{"compound": "CrCdS2", "space_group": "I212121, orthorhombic", "method": "DFT-r2SCAN", "m*_DOS,e [m₀]": 1.19, "minimum directional electron effective mass [m₀]": 0.75, "largest principal value of the conduction-band effective mass tensor [m₀]": 2.04, "CB to CB+1 separation ΔE at the CBM k-point [eV]": 0.81, "DOS effective mass m_d* for holes [m₀]": 0.85, "effective hole mass m_h* along the direction of smallest mass [m₀]": 0.45}
{"compound": "IrBaP", "space_group": "P213, cubic", "method": "DFT-r2SCAN", "volume per atom [Å^3/atom]": 22.9}
{"compound": "ZnBeSe4C4N4", "space_group": "P21, monoclinic", "method": "DFT-r2SCAN", "crystal density [g/cc]": 2.53, "E_coh per atom [eV atom⁻¹]": 4.59}
{"compound": "TlB6", "space_group": "Pm-3m, cubic", "method": "linear response in PBEsol", "electron-phonon coupling parameter λ_el-ph": 0.61}
{"compound": "Bi2Au3Na2Cs", "space_group": "P-3m1, trigonal", "method": "r2SCAN+rVV10", "heat of formation [eV atom⁻¹]": -0.26}
{"compound": "GaCr3N", "space_group": "P-4m2, tetragonal", "method": "DFT-r2SCAN", "highest magnetic moment on any atom [μB]": 2.43, "magnetisation μ_0M [T]": 0.00, "abs((N_↑ − N_↓)/(N_↑ + N_↓)) at E_F [%]": 0.0, "FM stabilisation energy against the most favourable competing order [meV per magnetic atom]": -235}
{"compound": "SnSr4O6", "space_group": "R-3c, rhombohedral", "method": "DFT-r2SCAN", "volume per atom [Å^3/atom]": 15.5}
{"compound": "ErMgGa3", "space_group": "Imma", "method": "a learned potential, quasi-harmonic to first order, on a structure that the potential relaxed and DFT didn't", "orientationally averaged coefficient of linear thermal expansion α at room temperature from a machine-learned interatomic potential [ppm/°C]": 16.7, "thermodynamic Grüneisen parameter at room temperature computed with a machine-learned interatomic potential": 1.66, "thermal pressure coefficient αK_T at room temperature (MLIP) [MPa/K]": 3.44, "axial thermal expansivity along a at room temperature using a machine-learned force field [ppm/°C]": 12.9, "coefficient of thermal expansion in the b direction at room temperature calculated with a machine learning interatomic potential [ppm/°C]": 20.7, "α_c (300 K, MLIP) [ppm/°C]": 16.5}
{"compound": "CsAuO2H2", "space_group": "P1, triclinic", "method": "DFT-r2SCAN", "net magnetization [Bohr magnetons per atom]": 0.00}
{"compound": "LiAlCl4", "space_group": "P-42c", "method": "r2SCAN+rVV10", "volume per atom [Å^3/atom]": 24.9, "measured": "LiAlCl4 (P21/c): volume = 24.63 Å³/atom (diffraction)"}
{"compound": "MoVLi4P4", "space_group": "P-42m, tetragonal", "method": "the learned potential PET-OMATPES, at its own relaxed structure and not DFT's", "MLIP-relaxed volume [Å^3/atom]": 20.86, "formation energy from a machine learning potential at its own optimized geometries [eV atom⁻¹]": -0.566, "formation energy with respect to competing phases, with relaxations and energies from the same ML interatomic potential [meV per atom]": 206}
{"compound": "LaBiMn2O6", "space_group": "R3", "method": "DFT-r2SCAN", "D(E_F) [per eV per atom]": 0.058}